Simulation summary

r²SCAN run on Bi2 Ge2 O7 (C2/m), at 12 GPa finished: calculated band gap = 2.71 eV
WC run on PtSi2 (Pnnm) finished: calculated band gap = 0.00 eV
HSE06 run on ordered InP0.8Sb0.2 (R3m) finished: calculated band gap = 0.00 eV
SCAN0 run on Ca3 O1 Si1 (Imma) finished: calculated band gap = 1.30 eV [lab value: band gap 0.87 eV (powder, diffuse reflectance)]
r²SCAN run on CaCuBN (P4/nmm) finished: calculated band gap = 0.00 eV
HSE06 run on Li2MnSnSe4 (I-4) finished: calculated band gap = 2.60 eV [lab value: Li2MnSnSe4 (orthorhombic): band gap 2.03 eV]
sX-LDA run on NiAs-type AlAs finished: calculated band gap = 0.00 eV [lab value: AlAs (F-43m): band gap 2.17 eV (298 K)]
HSE12 run on In2 Li1 S2 Sb1 (I-4m2), at the lattice parameters of LiIn2AsS2 finished: calculated band gap = 0.94 eV
HSE06 run on C1 Hf2 In1 (R-3m) finished: calculated band gap = 0.00 eV [lab value: C1 Hf2 In1 (211 MAX phase, P63/mmc): band gap 0 eV (a metal, no gap)]
TASK run on O4 Sc1 V1 (P2/c) finished: calculated band gap = 2.52 eV [lab value: O4 Sc1 V1 (I41/amd): optical gap 3.49 eV (77 K, lowest band of the luminescence excitation spectrum)]
optB88-vdW run on Cd2 Mg2 S3 Te1 (R3m) finished: calculated band gap = 0.25 eV
LDA run on Ag1 Au1 Cs2 S4 Ti1 (C222), at 0.5 GPa finished: calculated band gap = 1.18 eV
B3LYP run on Au1 F6 N1 O2 (P2/m), at 2 GPa finished: calculated band gap = 4.25 eV
HISS run on alpha-Ti (P63/mmc) finished: calculated band gap = 0.00 eV [lab value: band gap 0 eV (a metal, no gap)]
HLE17 run on LiCu3TiTe4 (P-43m) finished: calculated band gap = 1.16 eV [lab value: band gap 1.34 eV (powder, diffuse reflectance)]
DD-RSH-CAM run on thortveitite-type Sc2Ge2O7 finished: calculated band gap = 8.12 eV
rev-vdW-DF2 run on Ru2 Si1 (I4/mmm), at the lattice parameters of Pt2Si finished: calculated band gap = 0.00 eV
vdW-DF3-opt1 run on AlGaO2Cl2 (Pmm2) finished: calculated band gap = 4.01 eV
rVV10 run on Hf1 Nb1 Te6 Zr1 (P3m1) finished: calculated band gap = 0.00 eV
HSE06 run on VRhSb (F-43m), at 2.5 GPa finished: calculated band gap = 0.00 eV
HSE06 run on Ga1 Ta1 (Cmcm) finished: calculated band gap = 0.00 eV
PBEsol run on Li1 Pd1 Zr4 (P4/mmm) finished: calculated band gap = 0.00 eV
r²SCAN run on O5 S1 Sc2 Sr3 (P4/mmm) finished: calculated band gap = 4.04 eV
mBEEF run on Ag2Al2STeSe2 (C2), +1% biaxial strain in the (001) plane finished: calculated band gap = 1.95 eV